DFT results

Task: estimate the r2SCAN meta-GGA result for LaCo₂Ge₂ (#139).
Answer: theoretical density 7.853 g cm⁻³, average nearest-neighbor distance 2.506 Å and mean separation ⟨d⟩ between cobalt and its 4 closest neighbors 2.335 Å

Task: estimate the DFT (PBEsol) result for K₄CdP₂ (#166).
Answer: theoretical density 2.234 g cm⁻³, average nearest-neighbor distance 2.893 Å, a-axis length 5.630 Å, lattice parameter c 26.87 Å and average distance from the P site to the atoms in its nearest-neighbour shell 2.390 Å
When K4CdP2 (R-3m) is measured, a = 5.681 Å (single crystal, single-crystal X-ray diffraction).

Task: estimate the DFT (PBEsol) result for CaEr₂S₃ (#164).
Answer: theoretical density 6.179 g cm⁻³, average nearest-neighbor distance 2.755 Å, a-axis length 3.899 Å, lattice parameter c 9.611 Å and average Er-site bond length (6 nearest neighbors) 2.749 Å

Task: estimate the r2SCAN meta-GGA result for Mo₃N₂ (#167).
Answer: theoretical density 9.259 g cm⁻³, average nearest-neighbor distance 2.078 Å, a-axis length 5.005 Å, lattice parameter c 15.67 Å and average Mo-site bond length (4 nearest neighbors) 2.119 Å

Q: What does r2SCAN meta-GGA give for ordered Cd₀.₂₅Zn₀.₇₅Se₀.₇₅Te₀.₂₅ (#160)?
A: The theoretical density is 5.452 g cm⁻³, the average nearest-neighbor distance is 2.488 Å, the a-axis length is 4.164 Å, the lattice parameter c is 40.97 Å and the average Cd-site bond length (4 nearest neighbors) is 2.666 Å.

Task: estimate the HSE06+D3 result for TiSe2I2 (C2/m).
Answer: theoretical density 4.994 g cm⁻³, average nearest-neighbor distance 2.560 Å, a-axis length 7.118 Å, b-axis length 12.21 Å, lattice parameter c 7.552 Å and conventional-cell β 111.4 deg

Task: estimate the DFT (PBEsol) result for LiCoBr₄ (#82).
Answer: theoretical density 3.714 g cm⁻³, average nearest-neighbor distance 2.334 Å, a-axis length 5.719 Å, lattice parameter c 10.54 Å and average Co-site bond length (4 nearest neighbors) 2.297 Å

Q: What does r2SCAN meta-GGA give for Ba₃HfTi₂P₆ (#12)?
A: The theoretical density is 5.153 g cm⁻³, the average nearest-neighbor distance is 2.736 Å, the a-axis length is 6.752 Å, the b-axis length is 11.68 Å, the lattice parameter c is 7.470 Å and the conventional-cell β is 107.5 deg.

Q: What does r2SCAN meta-GGA give for beta-YAl3 (R-3m)?
A: The theoretical density is 3.633 g cm⁻³, the average nearest-neighbor distance is 2.821 Å, the a-axis length is 6.205 Å, the lattice parameter c is 20.95 Å and the shortest interatomic distance involving Al is 2.695 Å.
When YAl3 (R-3m) is measured, a = 6.194, c = 21.138 Å (BaPb3 type). When YAl3 (hexagonal, high-temperature) is measured, the density is 3.6 g/cm³.

Task: estimate the r2SCAN meta-GGA result for Ni₃NCl₂I (#6) (remark: doubtful).
Answer: theoretical density 4.641 g cm⁻³, average nearest-neighbor distance 2.048 Å, a-axis length 5.633 Å, b-axis length 3.529 Å, lattice parameter c 6.992 Å and conventional-cell β 92.86 deg

Q: What does DFT (PBEsol) give for TiMo₅CuAg (#25)?
A: The theoretical density is 9.671 g cm⁻³, the average nearest-neighbor distance is 2.487 Å, the a-axis length is 4.931 Å, the b-axis length is 4.937 Å, the lattice parameter c is 4.931 Å and the average Cu-site bond length (12 nearest neighbors) is 2.745 Å.

Q: What does r2SCAN meta-GGA give for ordered Sc₃Au₂Al₀.₅In₀.₅ (#139)?
A: The theoretical density is 8.326 g cm⁻³, the average nearest-neighbor distance is 2.907 Å, the a-axis length is 4.821 Å, the lattice parameter c is 20.58 Å and the average Au-site bond length (8 nearest neighbors) is 2.930 Å.